Computed values

With GW (G0W0 from HSE06), we obtain for TiRuIrAl (F4̄3m) a calculated VBM–CBM gap of 0.7 eV. Calculations on Au₅In (C2/m) with DFT (r2SCAN) yield a ΔEf of -0.1 eV per atom. With DFT (r2SCAN), we obtain for Pb₆ZnSe₇ (I4/mmm) an average electron effective mass of 0.20 m₀. With DFT (PBEsol), we obtain for RhAl (Cmme) a calculated VBM–CBM gap of 0.0 eV. Calculations on YCo₄Sn (Cmmm) with DFT (r2SCAN) yield a density of 7.766 g/cc, a mean nearest-neighbor separation of 2.541 Å, a unit-cell parameter a of 4.935 Å, a lattice parameter b of 9.422 Å, a c lattice constant of 4.078 Å and a mean interatomic distance between cobalt and its 8 nearest neighbouring atoms of 2.535 Å. Measurements on PtAl (P213) find a resistivity of 51 μΩ cm (cubic chiral B20 (FeSi type), single crystal, 300 K, electrical transport). Calculations on B20 PtAl (P213) with DFT (r2SCAN) yield a ρ(300 K) of 23 μΩ cm. With hybrid DFT (HSE06), we obtain for Au₂AgZn (P4/mmm) (at 3 GPa) an average DOS within approximately ±0.2 eV of the Fermi level of 0.240 states/eV per atom and an average vF of 12.12 10⁵ m/s. Calculations on RbSrH₂F (P4/mmm) (lattice fixed to that of RbCaH₂F) with hybrid DFT (HSE06) yield a calculated direct gap Eg,dir of 3.476 eV. As measured, unstrained WO3 (phase not stated) has a band gap of 2.6 eV (direct). With WC, we obtain for WO3 (Pm-3m) (+2.25% shear strain between [001] and [110]) a calculated VBM–CBM gap of 0.6 eV. With optB86b-vdW, we obtain for BaZnSi₃ (I4̄m2) a calculated VBM–CBM gap of 0.0 eV. With DFT (LDA), we obtain for Rh₂AgZn₃ (P4/mmm) a mean atomic volume of 13 Å3/atom. With PBEsol+DMFT, we obtain for T′-lanthanum cuprate (I4/mmm) a maximum long-time d-shell magnetic moment in the paramagnetic phase of 0.152 Bohr magnetons, a largest instantaneous d-shell magnetic moment of 0.727 Bohr magnetons and a m*/m_band of 1.452. Calculations on CuNiSb (F4̄3m) with DFT (r2SCAN) yield an average DOS within approximately ±0.2 eV of the Fermi level of 0.472 states/eV per atom, an average vF of 8.488 10⁵ m/s, a direction-averaged Drude plasma frequency of 7.436 eV and a direction-averaged ρλ of 7.536 10⁻¹⁶ Ω m². With HISS, we obtain for In2Ga2P3As (R3m) a calculated direct gap Eg,dir of 1.538 eV. Experiment gives unstrained ZnO (P63mc) a volume of 11.90 Å³/atom (293 K, diffraction). Calculations on ZnO (F-43m) (-1.2% uniaxial strain along [001]) with PET-OMAD-S (machine-learned potential) yield a mean atomic volume of 12 Å3/atom. Calculations on In₄N₂PSb (P3m1) (-1% (0001) biaxial strain) with HSEsol yield a calculated VBM–CBM gap of 0.0 eV.